First-principles data

Q: What does GFN1-xTB (tight binding) give for a neutral Se-on-S antisite defect in hexagonal MoSSe [P-6m2] (24-atom cell) (remark: doubtful: it relaxed to a cell whose proportions differ from the given one's by over 8%)?
A: The calculated width of the largest electronic gap close to EF is 0.667 eV and the calculated occupied-unoccupied gap is 0.667 eV.
As measured, MoSSe (Janus 1H monolayer, P3m1) has an optical gap of 1.75 eV (monolayer, 77 K, photoluminescence).

Q: What does PBEsol0 give for trigonal In₈TeSSe₆ [P3m1]?
A: The calculated width of the largest electronic gap close to EF is 1.565 eV and the calculated occupied-unoccupied gap is 1.565 eV.

Q: What does revPBE give for Sb-site Te in orthorhombic Ga₂Al₂As₃Sb [Pmm2] (1 in 4)?
A: The calculated width of the largest electronic gap close to EF is 0.667 eV and the calculated occupied-unoccupied gap is 0.000 eV.

Q: What does HSE06@PBE give for Te-site Se (next to 3 Bi) in rhombohedral GeBiSbTe₄ [R3m] (1 in 16)?
A: The calculated width of the largest electronic gap close to EF is 0.780 eV and the calculated occupied-unoccupied gap is 0.780 eV.
Experiment gives undoped GeBiSbTe4 (trigonal, R-3m) a band gap of 0.2 eV.

Q: What does r2SCAN+D3(BJ) give for In-site Ge (site 3 of 3) in rhombohedral ordered In₁.₅Al₀.₅O₃ [R3] (16.7% Ge)?
A: The calculated width of the largest electronic gap close to EF is 1.929 eV and the calculated occupied-unoccupied gap is 0.000 eV.

Task: estimate the DFT-LDA result for CaCl2-type CaBr₂.
Answer: calculated width of the largest electronic gap close to EF 4.360 eV and calculated occupied-unoccupied gap 4.360 eV

Q: What does HSE06@PBE give for Ga-site In (next to 4 As) in tetragonal ordered GaP₀.₂As₀.₈ [I-4] (1 in 15)?
A: The calculated width of the largest electronic gap close to EF is 1.652 eV and the calculated occupied-unoccupied gap is 1.652 eV.
When GaP0.2As0.8 (alloy, F-43m) is measured, the band gap is 1.67 eV (polycrystal, 1e+17 carriers per cm³, 300 K, direct, electroreflectance).

Q: What does r2SCAN meta-GGA give for N-site O (site 2 of 2) in phenacite-type Ge₃N₄ (1 in 16)?
A: The calculated width of the largest electronic gap close to EF is 2.036 eV and the calculated occupied-unoccupied gap is 0.000 eV.

Q: What does HSE06@PBE give for a neutral Te vacancy (site 2 of 4) in WMo3Te8 [Pmm2] (24-atom cell)?
A: The calculated width of the largest electronic gap close to EF is 0.618 eV and the calculated occupied-unoccupied gap is 0.618 eV.

Q: What does vdW-DF-cx give for a neutral Li interstitial in MgLiN [Imm2] (under -2.4% of biaxial strain in the (110) plane, 24-atom cell)?
A: The calculated width of the largest electronic gap close to EF is 2.418 eV and the calculated occupied-unoccupied gap is 0.000 eV.
Measurements on undoped MgLiN (alloy, Fm-3m) find a band gap of 3.3 eV.

Task: estimate the HSE06@PBE result for the neutral O vacancy (next to 3 Al) in hexagonal In₂GaAlO₆ [P-6m2] (30-atom cell).
Answer: calculated width of the largest electronic gap close to EF 1.877 eV and calculated occupied-unoccupied gap 0.646 eV

Q: What does DFT-LDA give for a neutral Ge interstitial in monoclinic GeSi₂N₄ [P2₁/m] (28-atom cell)?
A: The calculated width of the largest electronic gap close to EF is 1.744 eV and the calculated occupied-unoccupied gap is 1.744 eV.

Q: What does DFT-LDA give for the neutral O vacancy (next to 2 Ge and 1 Si) in orthorhombic ordered Si₀.₅Ge₀.₅O₂ [Cmmm] (24-atom cell)?
A: The calculated width of the largest electronic gap close to EF is 1.927 eV and the calculated occupied-unoccupied gap is 1.927 eV.

Q: What does r2SCAN meta-GGA give for Cd-site Al in trigonal CaCd₂P₂ [P-3m1] (1 in 12)?
A: The calculated width of the largest electronic gap close to EF is 1.136 eV and the calculated occupied-unoccupied gap is 0.000 eV.
Experimentally, undoped CaCd2P2 (P-3m1) has a band gap of 1.58 eV (powder, photoluminescence).

Q: What does HSE06 hybrid DFT give for the neutral Se vacancy (site 4 of 4) in trigonal ordered In₀.₂₅Ga₀.₇₅Se [P3m1] (32-atom cell)?
A: The calculated width of the largest electronic gap close to EF is 0.974 eV and the calculated occupied-unoccupied gap is 0.974 eV.

Task: estimate the DFT (PBEsol) result for Zn-site Mn in orthorhombic ordered Mg₀.₅Zn₀.₅O [Pmn2₁] (1 in 8).
Answer: calculated width of the largest electronic gap close to EF 0.782 eV and calculated occupied-unoccupied gap 0.334 eV
When Mg0.5Zn0.5O (alloy) is measured, the band gap is 4.5 eV (film).

Task: estimate the DFT (PBE) result for O-site F (site 4 of 8) in monoclinic ordered Mg₀.₇₅Zn₀.₂₅O [Cm] (12.5% F).
Answer: calculated width of the largest electronic gap close to EF 1.841 eV and calculated occupied-unoccupied gap 0.000 eV

Task: estimate the DFT (PBE) result for trigonal Sr₃ZrTi₂O₉ [P-3m1].
Answer: calculated width of the largest electronic gap close to EF 2.099 eV and calculated occupied-unoccupied gap 2.099 eV

Task: estimate the HSE06@PBE result for rutile-type ZrO₂.
Answer: calculated width of the largest electronic gap close to EF 5.605 eV and calculated occupied-unoccupied gap 5.605 eV
As measured, ZrO2 (phase not stated) has a band gap of 5.6 eV (nominal reported gap).

Task: estimate the HSE06@PBE result for monoclinic ordered In₀.₇₅Al₀.₂₅N [Pm].
Answer: calculated width of the largest electronic gap close to EF 1.334 eV and calculated occupied-unoccupied gap 1.334 eV

Task: estimate the r2SCAN meta-GGA result for Al-site Sn in CuPt-ordered In₀.₅Al₀.₅P [R3m] (14.3% Sn).
Answer: calculated width of the largest electronic gap close to EF 1.481 eV and calculated occupied-unoccupied gap 0.000 eV
Experiment gives In0.5Al0.5P (zincblende random alloy, F-43m) a smallest direct gap of 2.6 eV (film, low-temperature optical absorption).

Task: estimate the HSE06@PBE result for trigonal HfSSe [P3m1].
Answer: calculated width of the largest electronic gap close to EF 1.518 eV and calculated occupied-unoccupied gap 1.518 eV

Task: estimate the LDA+U result for Zn substituting for Cu in CsCuO2 [Cmcm] (25% Zn) (remark: doubtful).
Answer: calculated width of the largest electronic gap close to EF 0.714 eV

Q: What does PBE+D3 give for H-site O in hexagonal LaH₂F [P6/mmm] (6.25% O) (remark: doubtful: the moment doesn't fit the electron count, so bands are partly filled on this k-mesh)?
A: The calculated width of the largest electronic gap close to EF is 2.006 eV and the calculated occupied-unoccupied gap is 0.000 eV.